Simulation summary

Crystal & Symmetry & System & Theory & Remark & Result & observed \\
\hline
LaTiCu2Ga & I-4m2, no. 119 & - & HSE06 & without LO-TO splitting & maximum zone-center phonon frequency (no LO-TO splitting) 214 cm-1 & - \\
tetragonal PtS & - & under biaxial strain of -4.5% in the (100) plane & PBEsol+SOC & - & computed direct gap Eg,dir 0.390 eV & unstrained PtS (P42/mmc): optical gap = 0.8 eV (300 K, direct) \\
NiAs-type BaO & P63/mmc & +1.2% uniaxial strain along [1-100] & rigid-ion Morse (force field) & without LO-TO splitting & maximum zone-center phonon frequency (no LO-TO splitting) 462 cm-1 & unstrained BaO (Fm-3m): highest zone-centre phonon = 146 cm⁻¹ (infrared TO mode) \\
LiRuF6 & P312, no. 149 & under biaxial strain of +2% in the (11-20) plane & DD-PBE0 & - & computed band gap 6.19 eV & - \\